Simulation summary

[DFT (r2SCAN)] Pb4Gd3BiO14 [R-3m]: theoretical electronic band gap = 1.73 eV
[hybrid DFT (HSE06)] C2H2F5N3S [P21/c]: theoretical electronic band gap = 5.98 eV
[r2SCAN+U] Mg3FeO6 [R-3]: theoretical electronic band gap = 0.00 eV
[hybrid DFT (HSE06)] C10H16O2 [Cc]: theoretical electronic band gap = 5.29 eV
[r2SCAN+rVV10] RbNa2BS3 [Pmmn]: theoretical electronic band gap = 2.83 eV
[hybrid DFT (HSE06)] Y6SiSe5 [C2/m]: theoretical electronic band gap = 0.00 eV
[hybrid DFT (HSE06)] C12H8CoN8 [P-1]: theoretical electronic band gap = 2.82 eV
[hybrid DFT (HSE06)] VAt3 [P63/mcm]: theoretical electronic band gap = 0.00 eV
[hybrid DFT (HSE06)] PrMoO4 [C2/c] (remark: 4f levels left out): theoretical electronic band gap = 1.37 eV
[hybrid DFT (HSE06)] NaTl2MnBr6 [P-1]: theoretical electronic band gap = 1.00 eV
[hybrid DFT (HSE06)] Cs3BiO3 [P213]: theoretical electronic band gap = 4.29 eV
[hybrid DFT (HSE06)] CoZr2S4 [Cm]: theoretical electronic band gap = 0.24 eV
[DFT (r2SCAN)] LuHSe [P-6m2]: theoretical electronic band gap = 1.89 eV
[hybrid DFT (HSE06)] KFeHBP2O9 [P-1]: theoretical electronic band gap = 4.19 eV
[hybrid DFT (HSE06)] Ba3Mn2WO9 [P-3m1]: theoretical electronic band gap = 0.00 eV
[hybrid DFT (HSE06)] Ti2OsPtSb2 [I-42d]: theoretical electronic band gap = 1.61 eV
[hybrid DFT (HSE06)] Pr2Pd2O5 [P42/m] (remark: 4f levels left out): theoretical electronic band gap = 2.88 eV
[r2SCAN+rVV10] C4H3N2O3PZn [P21/c]: theoretical electronic band gap = 2.86 eV
[GW (G0W0@r2SCAN)] PbBiO(PO4) [P-1]: theoretical electronic band gap = 5.41 eV
[hybrid DFT (HSE06)] Ba3LaTa3O12 [R3m]: theoretical electronic band gap = 4.77 eV
[hybrid DFT (HSE06)] BaSn4(PO4)6 [R-3]: theoretical electronic band gap = 5.73 eV
[hybrid DFT (HSE06)] Bi2OS2 [Cmc21]: theoretical electronic band gap = 2.05 eV; vs expt.: Bi2OS2 (tetragonal layered, CeOBiS2 type, P4/nmm): band gap = 0.99 eV (powder, diffuse reflectance)
[hybrid DFT (HSE06)] CaAu2Ge [Pnma]: theoretical electronic band gap = 0.00 eV
[hybrid DFT (HSE06)] TlCoVCl6 [C2]: theoretical electronic band gap = 2.74 eV
[r2SCAN+U] Li21Fe4O16 [C2]: theoretical electronic band gap = 0.92 eV
[hybrid DFT (HSE06)] Sb2Se [P1]: theoretical electronic band gap = 0.71 eV
[hybrid DFT (HSE06)] Ni2Pt3Ge [Cmmm]: theoretical electronic band gap = 0.00 eV
[DFT (r2SCAN)] CeY2PuO8 [Pmmm]: theoretical electronic band gap = 0.50 eV
[DFT (r2SCAN)] SrNi2Sn2 [C2/m]: theoretical electronic band gap = 0.00 eV
[hybrid DFT (HSE06)] Cs2Pu3Se6 [C2/m]: theoretical electronic band gap = 0.84 eV
[r2SCAN+rVV10] Tl2HfBr4F2 [C2/m]: theoretical electronic band gap = 3.39 eV
[hybrid DFT (HSE06)] Rb2Sc2HfS6 [C2/m]: theoretical electronic band gap = 2.60 eV